Computed values

AuCuSb2 (10-10) surface (P-3m1), 14.8 Å film
functional: PBEsol+D3
remark: doubtful
mean density of states in a window of roughly ±0.2 eV centred on EF: 0.325 states/eV per atom

GeSSe (P3m1), nanosheet, 2 layers
functional: HSE06+D3(BJ)
remark: doubtful: the step to a band edge, which was taken from another method's bands, may not hold here
conduction band minimum below the vacuum level: 5.36 eV

KVH3 (Pm-3m), Cr substituting for V, 1 in 8
functional: mBJ
total spin magnetic moment of the cell: 1 μ_B
largest single-site spin moment (m_max): 3.667 μ_B

CaGeO2SnSr5 (Amm2)
functional: SevenNet-0 (machine-learned potential)
heat of formation: -1.51 eV per atom

Mg5In (P-62m), (10-10) surface, 19.2 Å film
functional: DFT-PBEsol
E_vac − EF: 3.47 eV

GeS2Sb2Te2, neutral Te(S) defect (3-fold site) in a sheet, 28-atom cell, from the pure elements
functional: PET-OMat-S (machine-learned potential)
E_form: -0.01 eV

L12 Co3Ta (111) surface, 4.1 Å film
functional: EAM (force field)
surface energy: 2.02 J m⁻²

BF4InTe (F-43m), neutral Te(In) defect, 28-atom cell, from the pure elements
functional: DFT-PBE
E_form: 1.18 eV

B19 IrMo (100) surface (Pmma), 8.9 Å film
functional: DFT-PBE
mean density of states in a window of roughly ±0.2 eV centred on EF: 0.861 states/eV per atom

bismuth oxyselenide (I4/mmm), neutral Bi(i) defect, 25-atom cell
functional: DFT-PBEsol
maximum displacement of a host atom from its unrelaxed position: 1.098 Å

oldhamite (calcium sulfide), (001) surface plane, 8.5 Å film
functional: PET-MAD-S 1.6+D3(BJ) (machine-learned potential)
surface energy: 0.66 J m⁻²

boron arsenide (Fmm2), nanosheet, 2 layers
functional: DFT-HSE06
remark: doubtful: the cell's symmetry or starting geometry may have kept it from a lower structure
theoretical smallest valence-to-conduction band gap at the same k-point: 1.019 eV
experiment: bulk BAs (F-43m): smallest direct gap = 4.12 eV (298 K, ellipsometry)

ordered In0.5Ga0.5Se (R3m), nanosheet, 3 layers
functional: HSE06@PBE
theoretical smallest valence-to-conduction band gap at the same k-point: 1.409 eV

NiPdSi2 (Pmn2_1)
functional: DFT-PBEsol
mean density of states in a window of roughly ±0.2 eV centred on EF: 0.248 states/eV per atom
Hill shear modulus: 72.78 GPa
isotropic Young's modulus in the Voigt–Reuss–Hill (VRH) scheme: 191.9 GPa

cobalt diarsenide (P2_1/c)
functional: PET-OMat-S (machine-learned potential)
volume per atom: 15.7 Å³ per atom
experiment: volume = 15.42 Å³/atom (diffraction)

ordered In0.125Ga0.875Se (P3m1), neutral Li(i) defect, 48-atom cell
functional: PBE+D3(BJ)
maximum displacement of a host atom from its unrelaxed position: 0.196 Å

Se4SnW (P-6m2), Nb(W) defect, 1 in 4
functional: rev-vdW-DF2
substitution energy: -1.49 eV

CoFeNi2 (Pmmm)
functional: PET-OMat-S (machine-learned potential)
lowest ω_opt(Γ) (< 0 if imaginary): 138.4 cm⁻¹

β-molybdenum digermanide (110) surface (I4/mmm), 7.1 Å film
functional: DFT-PBE
surface energy: 1.63 J m⁻²

tellurium (Pm-3m)
functional: DFT-PBEsol
mean density of states in a window of roughly ±0.4 eV centred on EF: 0.568 states/eV per atom

GST (010) surface (Cm), 12.0 Å film
functional: AM05
remark: doubtful: it includes the strain energy of another functional's geometry
surface energy: 0.16 J m⁻²

titanium orthosilicate (100) surface (Pmn2_1), 8.5 Å film
functional: DFT-r2SCAN
remark: doubtful: it includes the strain energy of another functional's geometry
surface energy: 1.60 J m⁻²

PtSSe2TeTi, nanosheet
functional: DFT-r2SCAN
remark: doubtful: it includes the strain energy of another functional's geometry
heat of formation: -0.77 eV per atom

Al3InN6Sc2 (Cm)
functional: PET-OMAD-S (machine-learned potential)
bulk modulus: 196 GPa